Computed values

AuK5O2Se (P4/mmm, No. 123), using the K5AuO2Te cell parameters; DFT-r2SCAN (remark: without LO-TO splitting); highest optical phonon frequency at Γ 585 cm⁻¹
SnPb2Br6 (R-3m, No. 166); r2SCAN+rVV10 (remark: without LO-TO splitting); highest optical phonon frequency at Γ 160 cm⁻¹
GaInSe2I2 (Cm, No. 8); rVV10 (remark: without LO-TO splitting); highest optical phonon frequency at Γ 238 cm⁻¹
In2N (P63mc, No. 186); HSE12 (remark: without LO-TO splitting); highest optical phonon frequency at Γ 357 cm⁻¹
TaSr2NO3 (Cmcm, No. 63); DFT-PBEsol (remark: without LO-TO splitting); highest optical phonon frequency at Γ 980 cm⁻¹
GaIr2Zr (I4/mmm, No. 139); DFT-HSE06 (remark: without LO-TO splitting); highest optical phonon frequency at Γ 241 cm⁻¹
Mg3HgS3Se (R3m, No. 160); B3LYP (remark: without LO-TO splitting); highest optical phonon frequency at Γ 380 cm⁻¹
ordered In0.75Al0.25N (R3m, No. 160); MACE-MPA-0 (machine-learned potential) (remark: without LO-TO splitting); highest optical phonon frequency at Γ 727 cm⁻¹
Sr2MgSb2 (P-3m1, No. 164); DFT-PBEsol (remark: without LO-TO splitting); highest optical phonon frequency at Γ 155 cm⁻¹
VSb2 (I4/mcm, No. 140), -1% biaxial strain parallel to (110); DFT-r2SCAN (remark: without LO-TO splitting); highest optical phonon frequency at Γ 252 cm⁻¹
SnK2GeTe4 (Fmm2, No. 42); DFT-r2SCAN (remark: without LO-TO splitting); highest optical phonon frequency at Γ 227 cm⁻¹
SnPd5 (C2, No. 5); PET-OMAD-S (machine-learned potential) (remark: without LO-TO splitting); highest optical phonon frequency at Γ 203 cm⁻¹
InGaBi2 (P3m1); PET-OMAD-S (machine-learned potential) (remark: without LO-TO splitting); highest optical phonon frequency at Γ 165 cm⁻¹
Cd4Zn2SeTe5 (P3m1, No. 156), -3% biaxial strain parallel to (0001); Stillinger-Weber (force field) (remark: without LO-TO splitting); highest optical phonon frequency at Γ 295 cm⁻¹
IrScMgSi (F-43m, No. 216); MACE-MPA-0 (machine-learned potential) (remark: without LO-TO splitting); highest optical phonon frequency at Γ 328 cm⁻¹
CdGaAlSeS2Te (P1); HISS (remark: without LO-TO splitting); highest optical phonon frequency at Γ 449 cm⁻¹
Mg3Pt2Au (P4/mmm), +0.75% biaxial strain in the (110) plane; DFT-PBEsol (remark: without LO-TO splitting); highest optical phonon frequency at Γ 313 cm⁻¹
Hf2B (R-3m, No. 166); DFT-PBEsol (remark: without LO-TO splitting); highest optical phonon frequency at Γ 804 cm⁻¹
baddeleyite-type TaNO; DFT-PBEsol (remark: without LO-TO splitting); highest optical phonon frequency at Γ 829 cm⁻¹; vs experiment: highest zone-centre phonon = 835 cm⁻¹ (powder, Raman at ambient conditions)
AgCu5 (P4/mmm), +0.75% uniaxial strain along [110]; EAM (force field) (remark: without LO-TO splitting); highest optical phonon frequency at Γ 253 cm⁻¹
ScSr2O3Cl (P4/nmm, No. 129), +1.5% axial strain in the [110] direction; DFT-PBEsol (remark: without LO-TO splitting); highest optical phonon frequency at Γ 653 cm⁻¹
AgPt7 (Fm-3m, No. 225), using the Pt7Ni cell parameters; PET-OMat-S (machine-learned potential) (remark: without LO-TO splitting); highest optical phonon frequency at Γ 222 cm⁻¹
Zn6CuV (P4/mmm, No. 123); DFT-PBEsol (remark: without LO-TO splitting); highest optical phonon frequency at Γ 257 cm⁻¹
Pb3SiGe4 (Amm2, No. 38); DFT-PBEsol (remark: without LO-TO splitting); highest optical phonon frequency at Γ 300 cm⁻¹